Computed values

Within HSEsol, Ge5Si3 (Cm) is found to have a volume of 21.3 Å³ per atom. Within PET-OMat-S (machine-learned potential), Rh3PtAl4 (Pmmm) is found to have a volume of 13.8 Å³ per atom. In experiments on unstrained BAs (F-43m), the volume is 13.63 Å³/atom (diffraction). Within PET-MAD-S 1.6 (machine-learned potential), cubic BAs (F-43m) (+3% uniaxial strain along [001]) is found to have a volume of 14.0 Å³ per atom. Nb6MoRh (Cmmm) was studied in r²SCAN+SOC, where its volume equals 17.0 Å³ per atom.